DFT results

SnGePb$_{6}$ (space group P$\bar{4}$2m) by PBEsol => volume 39 Å³/atom
LaYAl$_{2}$O$_{6}$ (space group R32) by PET-MAD-S 1.6+D3(BJ) (machine-learned potential) => volume 10 Å³/atom
Mg$_{2}$AgSn$_{2}$ (space group I4$_{1}$/amd), +1.5% biaxial strain in the (100) plane by PBEsol => volume 23 Å³/atom
FeCo2Pt (space group Cm), -0.75% uniaxial strain along [001] by SevenNet-l3i5 (machine-learned potential) => volume 12 Å³/atom
BaCaNI (space group Pmm2) by PBEsol => volume 32 Å³/atom
CsKOs$_{4}$O$_{12}$ (space group I$\bar{4}$m2) by PBEsol => volume 14 Å³/atom
Sr2NbTiO6 (space group P4/mmm) by r2SCAN => volume 13 Å³/atom
InSn$_{2}$ (space group P2) by PET-MAD-S 1.6 (machine-learned potential) => volume 27 Å³/atom
A15 V3As (space group Pm-3n) by PBE => volume 13 Å³/atom
anatase TiO$_{2}$ (space group I4$_{1}$/amd) by PET-OMat-S+D3(BJ) (machine-learned potential) => volume 11 Å³/atom; vs measured: volume 11.36 Å³/atom (diffraction)
Sc5In2N7 (space group I4/mmm), -0.75% uniaxial strain along [001] by PBE => volume 12 Å³/atom
Ge4SSe3 (space group Pm) by rev-vdW-DF2 => volume 23 Å³/atom